{"formula": "SrSn2Cl6", "sg": "P-62m", "xc": "r²SCAN+rVV10", "formation energy [eV per atom]": -1.75}
{"formula": "Li5P", "sg": "P6/mmm", "xc": "r2SCAN", "formation energy [eV per atom]": -0.45}
{"formula": "TlCuTe", "sg": "Pnma", "xc": "r2SCAN", "formation energy [eV per atom]": -0.20}
{"formula": "Ir3ZnAl2", "sg": "P4/mmm", "xc": "r2SCAN", "formation energy [eV per atom]": -0.83}
{"formula": "MgP2H4", "sg": "Pna21", "xc": "PBEsol", "formation energy [eV per atom]": -0.16}
{"formula": "LaZn5", "sg": "P6/mmm", "xc": "r2SCAN", "formation energy [eV per atom]": -0.35, "experiment": "formation enthalpy = -188.4 kJ/mol, or -0.3254 eV/atom (powder, 298 K, solution calorimetry in liquid tin)"}
{"formula": "AgScCr2O8·2H2O", "sg": "P-1", "xc": "r²SCAN+rVV10", "formation energy [eV per atom]": -1.74}
{"formula": "Nb2Be2Al", "sg": "P4/mbm", "xc": "r2SCAN", "formation energy [eV per atom]": -0.28}
{"formula": "FrBiF6", "sg": "R-3", "xc": "r2SCAN", "formation energy [eV per atom]": -2.39}
{"formula": "CdPb3", "sg": "Pm-3m", "xc": "r2SCAN", "formation energy [eV per atom]": 0.05}
{"formula": "LiCoH3", "sg": "Pm-3m", "xc": "PBE", "formation energy [eV per atom]": -0.19}
{"formula": "HfRuSi", "sg": "P-62m", "xc": "r²SCAN+rVV10", "formation energy [eV per atom]": -0.99}